Formula & Symmetry & System & Method & Result & experiment \\
\hline
silver tetrafluoroaurate & C2/m & - & r2SCAN+rVV10 & theoretical least direct gap 1.44 eV & - \\
SrAg2 & Imma & - & r²SCAN & formation energy -0.29 eV/atom & - \\
B2 SrCd & - & NSP calculation & r²SCAN & volume 33.0 Å³/atom & SrCd (Pm-3m): volume 32.07 Å³/atom (diffraction) \\
LiMgPS4 & I-4 & - & r²SCAN & static dielectric constant 6.4 & - \\
Zr3CdC & Cmcm & - & r2SCAN+rVV10 & formation energy -0.54 eV/atom & - \\
Li3TbBi2 & P-3m1 & - & r²SCAN & volume 22.7 Å³/atom & volume 22.48 Å³/atom (200 K, diffraction) \\
Hf2Ni3Bi3 & Imm2 & - & LDA & volume 20.6 Å³/atom & - \\
As2O3Te2Cl8 & P-43m & - & r2SCAN+rVV10 & volume 29.1 Å³/atom & - \\
Li2BiSb & Fm-3m & - & r²SCAN & formation energy -0.37 eV/atom & - \\
Li2(NH2)Br & Cmm2 & - & HSE06+D3 & volume 11.9 Å³/atom & - \\
PdPt2S6 & P3m1 & temperature: 300 & r2SCAN+rVV10 & share of the heat-carrying phonons' scattering that is by four-phonon collisions at 300 K by the Boltzmann equation in r2SCAN 5 %; free path beyond which half of the heat is carried at 300 K by the Boltzmann equation in r2SCAN 209.5 nm & - \\
magnesium metavanadate & C2 & - & r2SCAN+rVV10 & shear modulus 6.2 GPa; Young's modulus 15.9 GPa & - \\
RaCuH2 & I4/mcm & - & r²SCAN & formation energy -0.19 eV/atom & - \\
CsBaInI4 & P212121 & - & r²SCAN & density 4.45 g/cm³; energy above competing phases 28 meV/atom; cohesive energy 3.00 eV/atom & - \\
BaLaFeO4 & I4mm & - & r²SCAN & density-of-states mass of the electrons 29.91 mₑ; electron mass in the lightest direction 23.03 mₑ; electron mass in the heaviest direction 27.89 mₑ; electrons' distance to the next band at their edge 0.05 eV; density-of-states mass of the holes 3.23 mₑ; hole mass in the lightest direction 0.52 mₑ & - \\
Ba2HfZrO6 & P4/mmm & - & r²SCAN & volume 14.7 Å³/atom & - \\